Crystal; Space group; measured; Method; Volume [Å³ per atom]
In3TlS5; C2/m; volume = 23.56 Å³/atom (diffraction); hybrid DFT (HSE06); 24.5
MgP2H4; I-4m2; -; DFT (r2SCAN); 20.1